Computed values

When MgCdZn2S4 (I-42m) (under biaxial strain of +2.25% in the (001) plane, other dimensions fixed) is calculated with SCAN+rVV10, the calculated smallest direct gap is 2.303 eV.

We ran LAK on Ge2SnS3Se3 (P3m1) and found that its calculated smallest direct gap is 0.864 eV.

We ran N12-SX on NaHg2GaS4 (I-42m) and found that its calculated smallest direct gap is 1.794 eV.

When Cs2NaLaF6 (I4/m) (on the lattice of Rb2NaLaF6) is calculated with TASK, the calculated smallest direct gap is 8.741 eV.

When sulvanite Cu3NbS4 (P-43m) is calculated with MVS, the calculated smallest direct gap is 2.339 eV.

When chalcopyrite AgAlS2 (I-42d) (-1% biaxial strain in the (100) plane) is calculated with DFT-PBEsol, the calculated smallest direct gap is 1.810 eV. Measurements on unstrained AgAlS2 (I-42d) find a band gap of 3.13 eV (single crystal, room-temperature gap).

We ran TASK on TiPt2S6 (R-3) (pressurized to 1.5 GPa) and found that its calculated smallest direct gap is 1.279 eV.

When Na3NbS2Se2 (Cmm2) (fixed Ag3NbS2Se2 cell) is calculated with DFT-HSE06, the calculated smallest direct gap is 3.488 eV.

We ran DFT-r2SCAN on Al4NPAs2 (P3m1) and found that its calculated smallest direct gap is 0.267 eV.

When Sr2GeO4 (Ama2) is calculated with DD-RSH-CAM, the calculated smallest direct gap is 6.682 eV.

When Na2LaYSe4 (P2/m) is calculated with DFT-HSE06, the calculated smallest direct gap is 2.838 eV.

We ran vdW-DF on Zn8SeTe7 (Pmm2) (+1.2% shear strain between [100] and [001]) and found that its calculated smallest direct gap is 1.223 eV.

When IrSeBr (Pmmn) (pressurized to 1 GPa) is calculated with HSE06+D3(BJ), the calculated smallest direct gap is 0.702 eV.

We ran DFT (LDA) on CO2 phase III (pressurized to 1 GPa) and found that its calculated smallest direct gap is 6.935 eV.

When CsKTi2O12I2 (C2) (under biaxial strain of +2.4% in the (001) plane, other dimensions fixed) is calculated with DFT-HSE06, the calculated smallest direct gap is 3.649 eV, the energy relative to the unstrained cell is 6.721 meV/atom and the mean in-plane stress, positive in tension is 2.852 GPa.

When Ba2GeS3 (C2/c) is calculated with HSE03, the calculated smallest direct gap is 2.909 eV and the median energy of the optical transitions is 5.284 eV.